First-principles data

InGaAsP (space group P-4m2), +1.5% uniaxial strain along [001], other dimensions held
functional: DFT (r2SCAN)
calculated smallest valence-to-conduction band gap at the same k-point: 0.713 eV

LiBaN (space group Pnma)
functional: DFT (r2SCAN)
calculated smallest valence-to-conduction band gap at the same k-point: 0.929 eV

CdHgZn$_2$S$_4$ (space group Cm), under uniaxial strain of +1.5% in the [010] direction
functional: AM05
calculated smallest valence-to-conduction band gap at the same k-point: 0.989 eV

Ga$_4$NP$_2$As (space group I-42m), under +5.4% shear between [110] and [001]
functional: DFT (LDA)
calculated smallest valence-to-conduction band gap at the same k-point: 0.542 eV

tetragonal rutile SnO$_2$, ε$_{biax}$ = +2% in the (100) plane
functional: hybrid DFT (HSE06)
calculated smallest valence-to-conduction band gap at the same k-point: 2.682 eV
strain-induced change in total energy: 8.892 meV atom⁻¹
mean in-plane normal stress in the tension-positive convention: 5.880 GPa
experimental value: unstrained SnO2 (rutile, P42/mnm): band gap = 3.8 eV (powder, UV-vis-NIR diffuse reflectance)

SiSbH (space group P3m1)
functional: DD-PBE0
calculated smallest valence-to-conduction band gap at the same k-point: 2.580 eV

CsBaF$_3$ (space group R3c)
functional: GW (G₀W₀@PBEsol)
calculated smallest valence-to-conduction band gap at the same k-point: 8.626 eV

Ba$_3$HfZr$_2$O$_9$ (space group P-3m1)
functional: optB86b-vdW+U
calculated smallest valence-to-conduction band gap at the same k-point: 3.547 eV

InGa$_2$AlAs$_4$ (space group P3m1)
functional: MGGAC
calculated smallest valence-to-conduction band gap at the same k-point: 1.545 eV

B$_2$NP (space group P3m1), ε$_{biax}$ = +1.5% in the (11-20) plane
functional: LC-ωPBE
calculated smallest valence-to-conduction band gap at the same k-point: 6.759 eV

RaTiO$_3$ (space group Pm-3m)
functional: DFT (r2SCAN)
calculated smallest valence-to-conduction band gap at the same k-point: 2.053 eV

CaGa$_2$Se$_2$Te$_2$ (space group Cccm)
functional: hybrid DFT (HSE06)
calculated smallest valence-to-conduction band gap at the same k-point: 1.898 eV
hole eff. mass (directional harmonic avg.): 0.519 mₑ

Bi$_2$OS$_2$ (space group Ibam), under +1.5% shear between [100] and [001]
functional: HISS+SOC
calculated smallest valence-to-conduction band gap at the same k-point: 2.016 eV
experimental value: Bi2OS2 (P4/nmm): optical gap = 0.99 eV (from a Tauc plot that assumes a direct transition, at an unstated temperature, by diffuse reflectance, on a powder)

GaGe3C3N (space group Pm), on the lattice of GaSi3C3N
functional: AM05
calculated smallest valence-to-conduction band gap at the same k-point: 2.900 eV

Li$_2$AlH$_5$ (space group P4/mmm)
functional: r2SCANh
calculated smallest valence-to-conduction band gap at the same k-point: 3.261 eV

MgCd$_2$ZnSSe$_3$ (space group Pm)
functional: DFT (r2SCAN)
calculated smallest valence-to-conduction band gap at the same k-point: 1.426 eV